tetragonal AgCuTeO (space group P4/nmm, No. 129)
functional: PBEsol+DMFT
calculated electronic band gap: 0.00 eV

monoclinic Rh2Ga5 (space group C2/c, No. 15), (001) slab, t_film = 7.1 Å
functional: DFT-r2SCAN
calculated electronic band gap: 0.00 eV

trigonal TlCdInBr6 (space group P312, No. 149), (11-20) slab, t_film = 14.0 Å
functional: HISS
calculated electronic band gap: 4.27 eV

trigonal NaLiBe2P2 (space group P-3m1, No. 164), (11-20) slab, t_film = 7.3 Å
functional: HSEsol
calculated electronic band gap: 2.14 eV

RuRh3 (space group P63/mmc)
functional: r2SCAN+rVV10
calculated electronic band gap: 0.00 eV

rhombohedral Cd5SSe3Te (space group R3m, No. 160)
functional: HSE12s
calculated electronic band gap: 0.85 eV

monoclinic Pb6S2SeTe3 (space group C2/m, No. 12)
functional: HISS
calculated electronic band gap: 1.15 eV

tetragonal HfTa4Si3 (space group I4/mcm, No. 140)
functional: WC
calculated electronic band gap: 0.00 eV

Au4Si (space group C2221), (001) surface, 3.9 Å film
functional: DFT-HSE06
calculated electronic band gap: 0.00 eV

monoclinic NbMo5 (space group C2/m, No. 12), (010) slab, t_film = 8.9 Å
functional: DFT-r2SCAN
calculated electronic band gap: 0.00 eV

orthorhombic V4Pd (space group Fmmm, No. 69), (010) slab, t_film = 8.5 Å
functional: r2SCAN+D3(BJ)-ATM
calculated electronic band gap: 0.00 eV

Pd6InBi2, film, in (10-10) orientation,, film thickness ~13 Å, plane indexed on the ordered lattice, Ag replacing the outermost Pd atoms
functional: DFT-HSE06
calculated electronic band gap: 0.00 eV

rhombohedral CaMgSbI (space group R-3m, No. 166), 2D sheet, N = 2 layers
functional: HSE12+SOC
calculated electronic band gap: 2.08 eV

trigonal SrAgCu2Sb2 (space group P-3m1, No. 164), (10-10) slab, t_film = 15.2 Å
functional: HISS
calculated electronic band gap: 0.00 eV

orthorhombic Bi2Se2Te (space group Immm, No. 71), (100) slab, t_film = 6.4 Å
functional: DFT (LDA)
calculated electronic band gap: 0.00 eV
observed: bulk Bi2Se2Te (alloy, R-3m): band gap 0.25 eV (ARPES at 10-80 K)

Y6RhZn5 (space group Cmmm), (010) surface, 22.2 Å film
functional: optPBE-vdW
calculated electronic band gap: 0.00 eV

tetragonal CoPtCu2 (space group I-4m2, No. 119), (100) slab, t_film = 5.5 Å
functional: DFT-r2SCAN
calculated electronic band gap: 0.00 eV

monoclinic InGaTe3 (space group P2_1/c, No. 14), (010) slab, t_film = 8.1 Å
functional: DFT-PBEsol
calculated electronic band gap: 0.97 eV

tetragonal Pb4CdS5 (space group I4/m, No. 87)
functional: HISS
calculated electronic band gap: 1.64 eV

2H-cadmium(II) iodide
functional: PBE0@PBE
calculated electronic band gap: 3.93 eV
observed: band gap 3.48 eV (an indirect gap, at 77 K, by optical absorption, on a single crystal)

trigonal Ti6Ta2Mo (space group P-3, No. 147), (11-20) slab, t_film = 7.8 Å
functional: DFT-PBEsol
calculated electronic band gap: 0.00 eV

monoclinic W2HfTiSi2Ge6 (space group C2, No. 5)
functional: DFT-HSE06
calculated electronic band gap: 0.00 eV

orthorhombic Pb3SeTe2 (space group Pmmn, No. 59)
functional: HSE03
calculated electronic band gap: 0.88 eV

B19 TiAu martensite, (100) slab, t_film = 13.8 Å
functional: DFT-r2SCAN
calculated electronic band gap: 0.00 eV

GaVO4 (space group C2/m), (001) surface, 18.6 Å film
functional: DFT-PBEsol
calculated electronic band gap: 2.15 eV

tetragonal Ti2Pt2In (space group P4/mbm, No. 127)
functional: OFR2
calculated electronic band gap: 0.00 eV

Cs2HfCl4Br2 (space group C2/m)
functional: HISS+SOC
calculated electronic band gap: 5.52 eV

orthorhombic SrAuIn (space group Pnma, No. 62)
functional: MGGAC
calculated electronic band gap: 0.00 eV

monoclinic La6GeSe5 (space group C2/m, No. 12), (010) slab, t_film = 6.4 Å
functional: HISS
calculated electronic band gap: 0.00 eV

tetragonal CaCu4Zn2 (space group I4/mmm, No. 139)
functional: DFT-HSE06
calculated electronic band gap: 0.00 eV

orthorhombic Y6Rh2AlIn5Ge4 (space group Amm2, No. 38)
functional: DFT-HSE06
calculated electronic band gap: 0.00 eV

orthorhombic LuNiAl2 (space group Cmcm, No. 63), (001) slab, t_film = 10.2 Å
functional: DFT-HSE06
calculated electronic band gap: 0.00 eV